- Ce$_2$CaRb$_2$S$_6$ (space group C2/m): HSE06 hybrid DFT calculated band gap E$_g$ 2.47 eV
- IrCa$_3$SrO$_6$ (space group C2): HSE06 hybrid DFT calculated band gap E$_g$ 1.57 eV
- C13H11BrO2S (space group P-1): r2SCAN+rVV10 calculated band gap E$_g$ 3.24 eV
- Co$_2$LaSi (space group Cmcm): r2SCAN meta-GGA calculated band gap E$_g$ 0.00 eV
- NaCaAlF6·H2O (space group C2/c): r2SCAN meta-GGA calculated band gap E$_g$ 7.76 eV
- SrTi4N6 (space group Cmcm): r2SCAN meta-GGA calculated band gap E$_g$ 0.66 eV
- BeGeAsP (space group I2$_1$2$_1$2$_1$): GW (G0W0@r2SCAN) calculated band gap E$_g$ 1.62 eV
- Mo$_2$P$_3$O$_{12}$ (space group P1): r2SCAN+U calculated band gap E$_g$ 0.89 eV
- AgNH$_3$I (space group P2$_1$/m): HSE06 hybrid DFT calculated band gap E$_g$ 3.16 eV
- PdMgLaGe$_2$ (space group I$\bar{4}$m2): r2SCAN meta-GGA calculated band gap E$_g$ 0.00 eV
- 51R-SiC (space group R3m): HSE06 hybrid DFT calculated band gap E$_g$ 2.89 eV [measured: SiC (4H, P63mc): band gap = 3.2 eV (300 K)]
- Co$_2$Na$_2$F$_7$ (space group C2/m): HSE06 hybrid DFT calculated band gap E$_g$ 1.55 eV
- Fe4CaBaO7 (space group Cc): HSE06 hybrid DFT calculated band gap E$_g$ 2.06 eV
- Cu$_8$Sc$_3$Ca (space group P3m1): r2SCAN meta-GGA calculated band gap E$_g$ 0.00 eV
- Co$_5$LiF$_{12}$ (space group Cmmm): r2SCAN+U calculated band gap E$_g$ 0.00 eV
- V$_2$O$_5$H$_2$ (space group C2/m): HSE06 hybrid DFT calculated band gap E$_g$ 2.30 eV [measured: V2O5H2 (C2/m): optical gap = 1.2 eV (nanostructure, absorption onset from reflectance)]
- Nb$_2$AmCs$_2$O$_7$ (space group Cmcm): HSE06 hybrid DFT calculated band gap E$_g$ 0.00 eV
- CaSr$_2$BaCl$_8$ (space group Pmmm): r2SCAN+rVV10 calculated band gap E$_g$ 5.63 eV
- SrPd4In2Al (space group R-3m): r2SCAN meta-GGA calculated band gap E$_g$ 0.00 eV
- LaNaSiS$_4$ (space group P2$_1$): HSE06 hybrid DFT calculated band gap E$_g$ 3.72 eV
- Cr$_8$Fe$_3$CuS$_{16}$ (space group R3m): HSE06 hybrid DFT calculated band gap E$_g$ 1.03 eV
- Y$_8$Ge$_3$TeSe$_4$ (space group R$\bar{3}$m): r2SCAN+rVV10 calculated band gap E$_g$ 0.00 eV
- Tc$_2$NiO$_8$ (space group P$\bar{3}$m1): HSE06 hybrid DFT calculated band gap E$_g$ 4.18 eV
- Co$_2$SrN$_2$ (space group Ibam): HSE06 hybrid DFT calculated band gap E$_g$ 1.48 eV